Calculated properties

rhombohedral PbSc2B2S7 (R32)
functional: HSE03
calculated minimum direct band gap: 2.976 eV

orthorhombic TiVGe2 (Cmmm)
functional: revPBE
D(E) averaged from about 0.2 eV below to about 0.2 eV above E_F: 0.678 states/eV per atom
average Fermi velocity: 3.190 10⁵ m/s

tetragonal Sn2GeSiO8 (I-4)
functional: r²SCAN+rVV10
calculated minimum direct band gap: 2.330 eV

trigonal NiAgAl3 (P3m1), (0001) in-plane biaxial strain of +2.4%
functional: LDA
D(E) averaged from about 0.4 eV below to about 0.4 eV above E_F: 0.215 states/eV per atom
energy relative to the unstrained structure: 14.32 meV atom⁻¹
mean in-plane stress σ_∥ (positive = tensile): 6.173 GPa

tetragonal PbSiC2 (I-42d)
functional: PBE+D3(BJ)
heat of formation: 0.6 eV/atom

tetragonal Pb4ZnSe5 (I4/mmm), in the Pb4SnSe5 lattice
functional: PBEsol
remark: doubtful
harmonic mean of the directional hole effective masses: 0.223 m0

tetragonal ruthenia (RuO2) (P4_2/mnm)
functional: LDA
average volume per atom: 10 Å³ per atom
measured: volume 10.45 Å³/atom (diffraction)

orthorhombic CaCuOSe (Pmmm)
functional: PBE
calculated density: 4.329 g/cm^3
average nearest-neighbor distance: 2.309 angstrom
lattice parameter a: 3.951 angstrom
length of lattice vector b: 4.022 angstrom
c-axis length: 4.793 angstrom
Se-site bond length averaged over the 2 nearest neighbours: 2.397 angstrom

Al3PAs2 (P3m1)
functional: PET-OMat-S (machine-learned potential)
stiffness matrix element C44: 36.80 GPa
Poisson's ratio (Hill): 0.257
Vickers hardness predicted by an empirical model: 6.283 GPa
speed of sound (longitudinal, polycrystalline): 6.302 km s⁻¹
polycrystalline shear wave velocity: 3.604 km s⁻¹
Debye temperature from elastic constants: 421.6 K

orthorhombic ordered Sn0.5Ge0.5Se (Pmc2_1), -4.5% uniaxial strain parallel to [100]
functional: r²SCAN+rVV10
calculated E_g: 0.6 eV

siderite (iron(II) carbonate) (R-3c)
functional: PBE
D(E) averaged from about 0.2 eV below to about 0.2 eV above E_F: 0.865 states/eV per atom
spin polarization ratio near the Fermi energy: -100 %
largest single-site spin moment (m_max): 3.396 μB
measured: ordered moment 5 μB (calcite type, for Fe, neutron diffraction)

monoclinic In6As5Sb (Cm)
functional: PBE
remark: doubtful: it includes the strain energy of another functional's geometry
heat of formation: -0.2 eV/atom

monoclinic KNaH2S2 (Pm)
functional: LDA
effective mass of electrons: 0.36 m0

AlBSb2, sheet
functional: r2SCAN
remark: without LO-TO splitting
top zone-centre optical mode: 677 cm-1

cubic barium aluminum tantalate (Ba2AlTaO6) (Fm-3m)
functional: r2SCAN
bulk modulus: 178 GPa

high quartz (silicon(IV) oxide), (0001) in-plane biaxial strain of +2.4%
functional: SevenNet-0 (machine-learned potential)
average volume per atom: 14 Å³ per atom
measured: unstrained SiO2 (P6222): volume 13.23 Å³/atom (diffraction)

rhombohedral Cd7Se2Te5 (R3m)
functional: PBE
remark: doubtful: the gap is so narrow that the bands may be inverted
harmonic mean of the directional hole effective masses: 0.126 m0

CuPt-ordered In0.5Ga0.5Sb, (0001)-plane biaxial strain: +2%, cell clamped out of plane
functional: PBEsol
energy relative to the unstrained structure: 7.965 meV atom⁻¹
mean in-plane stress σ_∥ (positive = tensile): 1.985 GPa

orthorhombic RbKNiAs2 (Cmcm)
functional: PBE
calculated E_g sampled on the k-grid (possibly larger than the full-zone gap, set to 0 when less than 0.1 eV): 0.00 eV

B2 YRh, -0.75% uniaxial strain parallel to [001]
functional: revPBE
D(E) averaged from about 0.2 eV below to about 0.2 eV above E_F: 0.551 states/eV per atom
energy relative to the unstrained structure: 0.098 meV atom⁻¹
uniaxial stress (tension positive): -0.425 GPa

hexagonal YNbSe2Te2 (P-6m2)
functional: SCAN
remark: doubtful
D(E) averaged from about 0.2 eV below to about 0.2 eV above E_F: 0.880 states/eV per atom

monoclinic NaLiMn2O4 (P2/m)
functional: PBE
effective mass of electrons: 1.86 m0

LiAg7 (Fm-3m), +0.8% uniaxial strain along [110]
functional: LDA
calculated density: 10.01 g/cm^3
average nearest-neighbor distance: 2.812 angstrom
shortest Ag–neighbor distance in the first coordination shell: 2.812 angstrom
distance from Ag to its farthest first-shell neighbor: 2.837 angstrom
mean transverse normal strain: -0.267 %

Nb8C5N (Cmmm), -1.5% biaxial strain in the (010) plane
functional: PET-OMat-S (machine-learned potential)
average volume per atom: 12 Å³ per atom

orthorhombic indium(II) sulfide (InS) (Pnnm)
functional: PBE
length of lattice vector b: 10.70 angstrom
c-axis length: 3.999 angstrom
calculated density: 4.671 g/cm^3
average nearest-neighbor distance: 2.544 angstrom
measured: a = 4.443, b = 10.642, c = 3.94 Å (diffraction, on the paper's own axes), density 5.18 g/cm³

trigonal Fe3CoPtNi (P3m1), (0001) in-plane biaxial strain of -1.5%
functional: LDA
average volume per atom: 11 Å³ per atom

rhombohedral Al2Bi2Te3 (R-3m)
functional: PBE+D3(BJ)
D(E) averaged from about 0.2 eV below to about 0.2 eV above E_F: 0.274 states/eV per atom

tetragonal HfNbO4 (I4_1/amd), (100) in-plane biaxial strain of +0.75%
functional: PBE
c-axis length: 10.18 angstrom
calculated density: 8.619 g/cm^3
average nearest-neighbor distance: 2.184 angstrom
shortest Hf–neighbor distance in the first coordination shell: 2.196 angstrom
distance from Hf to its farthest first-shell neighbor: 2.198 angstrom
out-of-plane strain normal to (100): -0.418 %

hexagonal HfRuP (P-62m)
functional: revPBE
D(E) averaged from about 0.2 eV below to about 0.2 eV above E_F: 0.607 states/eV per atom

SrCdPCl (Pmm2), on the lattice of CaCdPCl
functional: PBE
Debye temperature from elastic constants: 219.2 K

trigonal TiMo3N4 (P-3m1)
functional: PBE
calculated density: 8.151 g/cm^3
average nearest-neighbor distance: 2.159 angstrom
lattice parameter a: 2.858 angstrom
c-axis length: 11.28 angstrom
Ti-site bond length averaged over the 6 nearest neighbours: 2.175 angstrom

trigonal BeZnS2 (P3m1)
functional: PBEsol
heat of formation: -0.9 eV/atom